Calculated properties

We ran SevenNet-l3i5 (machine-learned potential) on SrHfCu₁₀ [P6/mmm, hexagonal] (remark: without LO-TO splitting) and found that its ω_max(Γ) is 298 1/cm.
We ran GFN1-xTB (tight binding) on WZ AlAs (remark: without LO-TO splitting) and found that its ω_max(Γ) is 343 1/cm. In the lab, AlAs (zinc blende, F-43m) shows a highest zone-centre phonon of 363 cm⁻¹ (Raman).